Computed values

Compound; Symmetry; Functional; Cell volume per atom [Å³ per atom]; measured
CsK₃Na₂Bi₂; P3m1; r²SCAN+rVV10; 41; -
K₂SnBi; Pbcm; r²SCAN+rVV10; 36; -
KLiPaS3; P21/m; r²SCAN+rVV10; 26; -
Cs6K3GaSb4; P63/mmc; r²SCAN+rVV10; 42; volume = 42.82 Å³/atom (diffraction)
Hf3PtN; Cmcm; r2SCAN; 16; -
Ba₂Co(SeO₃)₂Cl₂; Pnnm; r²SCAN+U; 18; volume = 17.72 Å³/atom (293 K, diffraction)
Ba₂BiTcO₆; I4/m; r2SCAN; 15; -
Ni₇Sn₈; P2/m; r2SCAN; 17; -